With DFT-PBEsol, we obtain for InTe (No. 140) a volume per atom of 30.6 Å³/atom. In experiments on InTe (Fm-3m), the volume is 29.22 Å³/atom (diffraction). With DFT-HSE06, we obtain for the (100) surface of BaAl2Te4 (I422) (12.7 Å film) a calculated smallest direct gap of 2.560 eV. Calculations on a neutral Ce vacancy in CeMn2Ge2 (I4/mmm) (25-atom cell) with DFT-PBEsol yield a maximum local spin moment of 2.074 μB. Calculations on a Bi dopant on a Mo site (Bi_Mo) (site 3 of 4) in Mo4S7Se (No. 6) (1-in-8 replacement) with DFT-PBEsol (remark: doubtful) yield a total spin moment per cell of 0.189 μB and a maximum local spin moment of 0.057 μB. With DFT-r2SCAN, we obtain for HfSiO4 (No. 216) a calculated maximum gap around the Fermi energy of 5.373 eV and a calculated energy gap between occupied and unoccupied states of 5.373 eV. In the lab, HfSiO4 (amorphous) shows a band gap of 6.0 eV. Calculations on MnCoSi(010) surface (No. 62) (5.3-Å-thick slab) with DFT (LDA) yield a γ_surf of 2.99 J m⁻². Calculations on a two-dimensional crystal of WMoS2Se2 (No. 8) (layer count 3) with PET-OMAD-S+D3(BJ) (machine-learned potential) yield a cleaving energy of 0.92 J m⁻². With DFT (LDA), we obtain for a Sn dopant on a Ga site (Sn_Ga) (site 2 of 2) in InGa2AlAs4 (No. 1) (1-in-8 replacement) a lattice parameter a of 4.070 Å, a unit cell dimension b of 7.064 Å, a cell length c of 7.076 Å, a mean dopant–neighbour distance over the 4 closest atoms of 2.608 Å and an atomic volume change ΔΩ/Ω_0 of 2.289 %.